1. HfMoNiSi₂ in I4̄m2, tetragonal: PET-OMat-S (machine-learned potential) cell volume per atom 15.1 Å³/atom
2. C₅H₃ClN₂O₂ in P1, triclinic, under 4 GPa: DFT-LDA cell volume per atom 8.9 Å³/atom [experimental value: C5H3ClN2O2 (P1) at ambient pressure: volume 11.50 Å³/atom (100 K, diffraction)]